{"compound": "S1 Zn1", "space_group": "P6₃/mmc, no. 194", "method": "PBE", "computed smallest direct gap [eV]": 1.514, "experimental value": "S1 Zn1 (zincblende, F-43m): band gap = 3.68 eV (300 K)"}
{"compound": "In8 S1 Se3 Te4", "system": "freestanding sheet, +0.75% equibiaxial in-plane strain", "method": "PBE0@PBE", "computed smallest direct gap [eV]": 2.449}
{"compound": "Ge5 N8 Si1", "space_group": "Pm, no. 6", "system": "-1.2% isotropic strain within the (001) plane", "method": "PBEsol", "computed smallest direct gap [eV]": 2.565}
{"compound": "Si7 Sn1", "space_group": "Amm2, no. 38", "method": "HSE06@PBE", "computed smallest direct gap [eV]": 0.840}
{"compound": "Sn3HfF10", "space_group": "Pmmm", "method": "GLLB-SC", "computed smallest direct gap [eV]": 4.292}
{"compound": "rock-salt SrTe", "method": "PBEsol", "computed smallest direct gap [eV]": 2.327, "experimental value": "smallest direct gap = 3.6 eV (optical spectroscopy)"}
{"compound": "Ca1 O6 Pb1 Ti2", "space_group": "P4/mmm, no. 123", "method": "PW91", "computed smallest direct gap [eV]": 2.133}
{"compound": "Nb1 O5 Ta1", "space_group": "Pmm2, no. 25", "system": "+2.4% [100]/[010] shear strain", "method": "HSE06@PBE", "computed smallest direct gap [eV]": 4.562}
{"compound": "SnS2", "system": "sheet", "method": "PBE+D3(BJ)", "computed smallest direct gap [eV]": 1.843}
{"compound": "fluorite-type MgF2", "space_group": "Fm-3m", "method": "GW (G0W0 from PBE)", "computed smallest direct gap [eV]": 11.05, "experimental value": "MgF2 (P42/mnm): optical gap = 11.8 eV (single crystal, approximate one-photon absorption edge)"}
{"compound": "Cd1 Mg1 S2", "space_group": "P3m1, no. 156", "method": "PBE0@PBE", "computed smallest direct gap [eV]": 3.691}
{"compound": "Hf2 O6 Pb1 Sr1", "space_group": "Pmm2, no. 25", "method": "HSE06@PBE", "computed smallest direct gap [eV]": 4.740}
{"compound": "Cl3 Hg1 K1", "space_group": "Pm3̄m, no. 221", "method": "LAK", "computed smallest direct gap [eV]": 1.618}
{"compound": "SiO2", "space_group": "P6422", "method": "GLLB-SC", "computed smallest direct gap [eV]": 9.874, "experimental value": "SiO2 (P42/mnm): optical gap = 8.75 eV (single crystal, 290 K, optical absorption threshold)"}
{"compound": "Al2 In1 Sb3", "space_group": "P3m1, no. 156", "method": "HSE06@PBE", "computed smallest direct gap [eV]": 1.058}
{"compound": "Cd1 S5 Zn4", "space_group": "R3m, no. 160", "method": "r²SCAN+rVV10", "computed smallest direct gap [eV]": 2.127, "experimental value": "Cd1 S5 Zn4 (alloy, F-43m): band gap = 3.25 eV (film, 190 nm, optical absorption)"}